With HSE06@PBE, we obtain for trigonal ordered CdS₀.₅Se₀.₅ in P3m1 a computed band gap of 1.48 eV.
Calculations on a thin (10-10)-oriented layer of Ta₂NbN₃ (thickness: approx. 14 Å, indexing: ordered cell) with RPBE yield a computed band gap of 0.00 eV.
With r2SCAN, we obtain for a (001) slab of tetragonal KNa₂SbS₄ in I-42m (7.8 Å thick) a computed band gap of 2.88 eV.
Calculations on rhombohedral ordered Ge₀.₂₅Si₀.₇₅ in R3m with r2SCAN yield a computed band gap of 0.73 eV.
Calculations on trigonal Sn₂GeSTe₂ in P3m1 with PBEsol yield a computed band gap of 0.18 eV.
As measured, bulk SiSe2 (phase not stated) has a band gap of 2.4 eV. With WC, we obtain for a (110) slab of tetragonal SiSe₂ in I-42d (6.3 Å thick) a computed band gap of 1.84 eV.
With PBE, we obtain for a (010) slab of orthorhombic HfWO₄ in Cmmm (10.4 Å thick) a computed band gap of 0.00 eV.
Calculations on a (11-20) slab of trigonal Al₂AsBi in P3m1 (8.5 Å thick) with HSE06 yield a computed band gap of 1.50 eV.
Calculations on Y4Bi2NbSbO14 in C2/m with HSE06@PBE yield a computed band gap of 3.30 eV.
Calculations on a (100) slab of tetragonal BaCdPF in P4/nmm (8.6 Å thick) with HSE06@PBE yield a computed band gap of 1.82 eV.
When GaTe0.5Se0.5 (alloy, monoclinic, C2/m) is measured, the band gap is 1.8 eV (nanostructure, photoluminescence). With PBEsol+D3, we obtain for a nanosheet of rhombohedral ordered GaTe₀.₅Se₀.₅ in R3m (3-layer) a computed band gap of 0.58 eV.
Calculations on Ca10ZnCdO12 in C2/m with HSE06@PBE yield a computed band gap of 4.75 eV.
With HSE06, we obtain for a nanosheet of ordered ZrS₁.₅Te₀.₃₇₅Se₀.₁₂₅ a computed band gap of 0.53 eV.
Calculations on tetragonal ordered ZnSe₀.₅Te₀.₂₅S₀.₂₅ in I-42m with HSE06@PBE yield a computed band gap of 2.28 eV.
Experiment gives bulk RuP2 (Pnnm) an optical gap of 0.8 eV (single crystal, 298 K, contains 0.85 wt% Sn from flux, optical absorption edge). Calculations on a (100) slab of marcasite-type RuP₂ (7.7 Å thick) with HSE06 (remark: doubtful: the step to a band edge, which was taken from another method's bands, may not hold here) yield a computed band gap of 0.00 eV.
In experiments on bulk ZrO2 (tetragonal, P42/nmc), the band gap is 5.8 eV. Calculations on a (100) slab of t-ZrO₂ (7.2 Å thick) with HSE06@PBE yield a computed band gap of 5.36 eV.
With HSE06, we obtain for rhombohedral MgRuO₃ in R3c a computed band gap of 0.00 eV.
Measurements on TlGaTe2 (I4/mcm) find a band gap of 1.2 eV (indirect). Calculations on TlGaTe2 in I4/mcm with PBEsol (remark: doubtful: the gap is so narrow that the bands may be crossed or inverted) yield a computed band gap of 0.11 eV.
With HSE06@PBE, we obtain for a sheet of AgAlCl4 in C2/m (4 layers) a computed band gap of 4.51 eV.
Calculations on monoclinic BiSbSe₃ in C2/m with revPBE+D3(BJ) yield a computed band gap of 0.16 eV.
With PBE+D3(BJ), we obtain for orthorhombic Rb₂CdICl₃ in Immm a computed band gap of 2.35 eV.
When bulk BC2N (phase not stated) is measured, the band gap is 2.0 eV. Calculations on a (110) slab of orthorhombic BC₂N in P222₁ (12.8 Å thick) with MS2 yield a computed band gap of 0.64 eV.
Calculations on orthorhombic InGa₂P₂As in Imm2 with HSE06@PBE yield a computed band gap of 1.18 eV.
Calculations on a nanosheet of monoclinic ordered GeSb₂Se₀.₅Te₃.₅ in Cm (thickness 1 layer) with HSE06 yield a computed band gap of 0.72 eV.
When SnS2 (P-3m1) is measured, the band gap is 2.1 eV (berndtite). Calculations on 2H-SnS₂ with PBE+D3 yield a computed band gap of 1.14 eV.
Calculations on a nanosheet of W₂MoS₃Se₃ with PBE+rVV10L yield a computed band gap of 1.75 eV.
Calculations on a (110) slab of cubic TiRuTe in F-43m (8.6 Å thick) with r2SCAN yield a computed band gap of 0.40 eV.
Calculations on a (100) slab of tetragonal Ag₂HgSiTe₄ in I-42m (15.7 Å thick) with HSEsol yield a computed band gap of 1.18 eV.
In experiments on InAs (wurtzite, P63mc), the band gap is 0.44 eV (nanostructure, 300 K, polarized photocurrent spectroscopy). Calculations on a (10-10) slab of wurtzite InAs (11.1 Å thick) with LDA yield a computed band gap of 0.53 eV.
Calculations on MgGeAs2 in I-42d with LDA yield a computed band gap of 0.60 eV.
With r2SCAN, we obtain for monoclinic GeC₅Si₂ in Cm a computed band gap of 1.50 eV.
Calculations on a (010) slab of orthorhombic TaIrSi in Pnma (5.7 Å thick) with PBEsol yield a computed band gap of 0.00 eV.